At the GGA-PBEsol level, MgZn$_{6}$O$_{7}$ (R3m) shows a volume per atom of 12 Å³ per atom.
According to PBE+D2, Mo$_{2}$Se$_{3}$Te (P3m1) (+2.4% biaxial strain in the (0001) plane, other dimensions held) has a CBM effective mass of 0.69 m₀.
According to MACE-MPA-0 (machine-learned potential), CaCoNiSb2 (I-4m2) (remark: without LO-TO splitting) has a highest-frequency Γ mode without LO–TO splitting of 207 cm-1.
At the GGA-PBEsol level, Cu3Au-type TiZn$_{3}$ shows a volume per atom of 14 Å³ per atom. Experiment gives it a volume of 15.20 Å³/atom (diffraction).